DFT results

DFT (r2SCAN) predicts that Mn2Se3 [R-3] has a largest atomic moment of 4.14 μB, a magnetisation of 0.87 T, a size of the spin polarisation at Fermi level of 100 % and a lead of parallel spins over the best other order of 32 meV per magnetic atom.
DFT (r2SCAN) gives Sc<sub>4</sub>Si<sub>2</sub>N [#139] (remark: the magnetic order is undecided) a largest atomic moment of 0.12 μB, a magnetisation of 0.06 T, a size of the spin polarisation at Fermi level of 49 % and a lead of parallel spins over the best other order of 3 meV per magnetic atom.
r2SCAN+rVV10 predicts that Ca<sub>2</sub>MnO<sub>4</sub> (calcium manganese oxide) [#64] has a largest atomic moment of 2.37 μB, a magnetisation of 0.00 T and a lead of parallel spins over the best other order of -50 meV per magnetic atom. Experiment gives Ca2MnO4 (I41/acd) an ordered moment of 2.6 μB (for Mn, 1.5 K, neutron powder diffraction).
DFT (r2SCAN) predicts that VSi<sub>23</sub>O<sub>48</sub> [#1] (remark: the magnetic order is undecided) has a largest atomic moment of 0.72 μB, a magnetisation of 0.01 T and a lead of parallel spins over the best other order of 0.0 meV per magnetic atom.
r2SCAN+U predicts that perovskite ScCrO<sub>3</sub> has a largest atomic moment of 2.36 μB, a magnetisation of 0.00 T and a lead of parallel spins over the best other order of -14 meV per magnetic atom. When it is measured, the ordered moment is 2.7 μB (for Cr, 1.5 K, neutron powder diffraction).
r2SCAN+U gives Gd2Mo4O15 [P21/c] (remark: the magnetic order is undecided) a largest atomic moment of 6.86 μB, a magnetisation of 0.00 T and a lead of parallel spins over the best other order of 0.0 meV per magnetic atom.
r2SCAN+U+rVV10 predicts that Li<sub>3</sub>CrV<sub>2</sub>O<sub>6</sub> (lithium chromium vanadium oxide) [#12] (remark: the magnetic order is undecided) has a largest atomic moment of 2.38 μB and a lead of parallel spins over the best other order of -56 meV per magnetic atom.
DFT (r2SCAN) predicts that Mn2Pd3CuIn2 [R3m] has a largest atomic moment of 4.17 μB, a magnetisation of 0.81 T, a size of the spin polarisation at Fermi level of 6 % and a lead of parallel spins over the best other order of 16 meV per magnetic atom.
DFT (r2SCAN) gives VCr<sub>2</sub>Si<sub>6</sub> (vanadium chromium silicide) [#21] (remark: the magnetic order is undecided) a largest atomic moment of 0.44 μB, a magnetisation of 0.11 T, a size of the spin polarisation at Fermi level of 81 % and a lead of parallel spins over the best other order of 4 meV per magnetic atom.
DFT (r2SCAN) predicts that Cu<sub>2</sub>MnTe<sub>2</sub> (copper manganese telluride) [#164] has a largest atomic moment of 4.44 μB, a magnetisation of 0.00 T and a lead of parallel spins over the best other order of -17 meV per magnetic atom.
DFT (r2SCAN) gives the Zr-Nb-Co compound ZrNbCo<sub>4</sub> [#216] a largest atomic moment of 1.50 μB, a magnetisation of 0.77 T, a size of the spin polarisation at Fermi level of 39 % and a lead of parallel spins over the best other order of 22 meV per magnetic atom.
DFT (r2SCAN) predicts that CeRhCd2 [Cmcm] has a largest atomic moment of 0.56 μB, a magnetisation of 0.00 T, a size of the spin polarisation at Fermi level of 0.00 % and a lead of parallel spins over the best other order of -5 meV per magnetic atom.
DFT (r2SCAN) gives Co<sub>6</sub>H (cobalt hydride) [#164] a largest atomic moment of 1.97 μB, a magnetisation of 0.00 T, a size of the spin polarisation at Fermi level of 0.00 % and a lead of parallel spins over the best other order of -15 meV per magnetic atom.
DFT (r2SCAN) gives the Fe-Ga-Al compound Fe<sub>6</sub>Ga<sub>2</sub>Al [#164] a largest atomic moment of 2.62 μB, a magnetisation of 1.55 T, a size of the spin polarisation at Fermi level of 8 % and a lead of parallel spins over the best other order of 113 meV per magnetic atom.
r2SCANh predicts that Li<sub>2</sub>NiO<sub>2</sub> (lithium nickel oxide) [#164] (remark: the magnetic order is undecided) has a largest atomic moment of 1.68 μB, a magnetisation of 0.00 T and a lead of parallel spins over the best other order of -1 meV per magnetic atom.
DFT (r2SCAN) predicts that NpTaO<sub>4</sub> (neptunium tantalum oxide) [#13] has a largest atomic moment of 3.38 μB, a magnetisation of 0.00 T and a lead of parallel spins over the best other order of -5 meV per magnetic atom.
DFT (r2SCAN) gives CoNi6Al [Fm-3m] a largest atomic moment of 2.18 μB, a magnetisation of 0.72 T, a size of the spin polarisation at Fermi level of 70 % and a lead of parallel spins over the best other order of 31 meV per magnetic atom.
DFT (r2SCAN) gives BaLa<sub>8</sub>CoSi<sub>6</sub>O<sub>26</sub> [#143] a largest atomic moment of 2.64 μB, a magnetisation of 0.00 T and a lead of parallel spins over the best other order of -1 meV per magnetic atom.
DFT (r2SCAN) gives Li<sub>3</sub>Mn<sub>4</sub>Fe<sub>2</sub>O<sub>12</sub> (lithium manganese iron oxide) [#2] a largest atomic moment of 3.89 μB, a magnetisation of 0.17 T and a lead of parallel spins over the best other order of -60 meV per magnetic atom.
DFT (r2SCAN) predicts that Li<sub>15</sub>Nb<sub>16</sub>O<sub>48</sub> (lithium niobium oxide) [#146] has a largest atomic moment of 0.08 μB, a magnetisation of 0.01 T, a size of the spin polarisation at Fermi level of 79 % and a lead of parallel spins over the best other order of 5 meV per magnetic atom.
r2SCAN+rVV10 predicts that BaMnF5 [P212121] (remark: the magnetic order is undecided) has a largest atomic moment of 3.22 μB, a magnetisation of 0.48 T and a lead of parallel spins over the best other order of 0.0 meV per magnetic atom.
DFT (r2SCAN) gives GdNi<sub>3</sub>AlB (gadolinium nickel aluminum boride) [#191] a largest atomic moment of 7.17 μB, a magnetisation of 1.16 T, a size of the spin polarisation at Fermi level of 27 % and a lead of parallel spins over the best other order of 21 meV per magnetic atom.
r2SCAN+rVV10 predicts that Mo<sub>3</sub>Ni<sub>3</sub>N (molybdenum nickel nitride) [#227] (remark: the magnetic order is undecided) has a largest atomic moment of 0.37 μB, a magnetisation of 0.00 T, a size of the spin polarisation at Fermi level of 0.00 % and a lead of parallel spins over the best other order of -4 meV per magnetic atom.
DFT (r2SCAN) gives the Mn-Ni-Ga compound MnNi<sub>4</sub>Ga<sub>3</sub> [#123] a largest atomic moment of 3.73 μB, a magnetisation of 0.00 T, a size of the spin polarisation at Fermi level of 0.00 % and a lead of parallel spins over the best other order of -11 meV per magnetic atom.
DFT (r2SCAN) predicts that MgNi<sub>4</sub>O<sub>5</sub>(O<sub>2</sub>)<sub>2</sub> [#13] has a largest atomic moment of 1.62 μB, a magnetisation of 0.00 T and a lead of parallel spins over the best other order of -9 meV per magnetic atom.
DFT (r2SCAN) gives the Nb-Ir compound Nb<sub>3</sub>Ir<sub>5</sub> [#65] (remark: the magnetic order is undecided) a largest atomic moment of 0.28 μB, a magnetisation of 0.00 T, a size of the spin polarisation at Fermi level of 0.00 % and a lead of parallel spins over the best other order of -3 meV per magnetic atom.
r2SCAN+U predicts that LaNiB3O7 [Cmme] has a largest atomic moment of 1.68 μB, a magnetisation of 0.00 T and a lead of parallel spins over the best other order of -5 meV per magnetic atom.
r2SCAN+U predicts that Li<sub>7</sub>Mn<sub>16</sub>O<sub>32</sub> (lithium manganese oxide) [#1] has a largest atomic moment of 3.34 μB, a magnetisation of 0.00 T and a lead of parallel spins over the best other order of -7 meV per magnetic atom.
DFT (r2SCAN) gives the Fe-Ag compound FeAg [#123] a largest atomic moment of 3.17 μB, a magnetisation of 1.19 T, a size of the spin polarisation at Fermi level of 52 % and a lead of parallel spins over the best other order of 47 meV per magnetic atom.
r2SCAN+rVV10 predicts that eta-Nb<sub>3</sub>Fe<sub>3</sub>N has a largest atomic moment of 2.73 μB, a magnetisation of 0.88 T, a size of the spin polarisation at Fermi level of 85 % and a lead of parallel spins over the best other order of 87 meV per magnetic atom.
DFT (r2SCAN) predicts that EuSi (europium silicide) [#63] has a largest atomic moment of 6.82 μB, a magnetisation of 1.67 T, a size of the spin polarisation at Fermi level of 77 % and a lead of parallel spins over the best other order of 15 meV per magnetic atom.
DFT (r2SCAN) predicts that SrGaIrO<sub>6</sub> (strontium gallium iridium oxide) [#149] (remark: the magnetic order is undecided) has a largest atomic moment of 0.68 μB and a magnetisation of 0.00 T.